First-principles data

Within DFT-PBEsol, Ti3AlC (Pm-3m) (-2.25% biaxial strain in the (001) plane, other dimensions held) is found to have an average DOS within approximately ±0.2 eV of the Fermi level of 0.559 states/eV per atom, a direction-averaged ω_p of 3.220 eV, an in-plane Drude plasma frequency of 3.114 eV, a free-carrier plasma energy in the c direction of 3.422 eV, a direction-averaged ρλ of 15.50 10⁻¹⁶ Ω m² and a bulk resistivity × MFP, basal plane of 16.45 10⁻¹⁶ Ω m².

rock-salt CaSe (Fm-3m) (+1.5% uniaxial strain along [001]) was studied in MACE-MPA-0+D3(BJ) (machine-learned potential), where its volume equals 25.8 A^3/atom.

Within PET-OMAD-S (machine-learned potential), AgCuS (Cmcm) is found to have an enthalpy of formation of -0.10 eV per atom.

Within DFT (LDA), LuHgSn (F-43m, cubic) is found to have a volume of 25.0 A^3/atom.

HfNbTiN3 (I4mm, tetragonal) (using the HfZrTiN3 cell parameters) was studied in r2SCAN+SOC, where its calculated bandgap equals 0.00 eV.

Within DFT-PBEsol, rock-salt CsF (Fm-3m) (-3% biaxial strain in the (001) plane) is found to have a lowest optical-branch frequency at the BZ center (negative for an imaginary mode) of 87.93 cm-1.

InAl2NAs2 (I-4m2, tetragonal) ((001) biaxial strain, ε = +2%) was studied in rSCAN, where its volume equals 19.3 A^3/atom.

CaCd2Sb2 (P-3m1, trigonal) was studied in AM05, where its volume equals 28.2 A^3/atom. In the lab, it shows a volume of 28.44 Å³/atom (diffraction).

HfZrCN (P3m1, trigonal) was studied in DFT-PBE, where its enthalpy of formation equals -1.22 eV per atom.

epsilon-Ti2N (P42/mnm) (+0.8% uniaxial strain along [110]) was studied in DFT-r2SCAN, where its average DOS within approximately ±0.2 eV of the Fermi level equals 0.456 states/eV per atom, its direction-averaged ω_p equals 3.888 eV, its direction-averaged ρλ equals 13.07 10⁻¹⁶ Ω m², its elastic strain energy equals 0.897 meV/atom and its uniaxial stress σ (positive in tension) equals 2.906 GPa.

KO3Br (R3m) (+2.4% biaxial strain in the (0001) plane) was studied in WC, where its CBM effective mass equals 0.70 m₀.

Ag2CuAl (P3m1, trigonal) was studied in DFT-PBE, where its enthalpy of formation equals -0.02 eV per atom.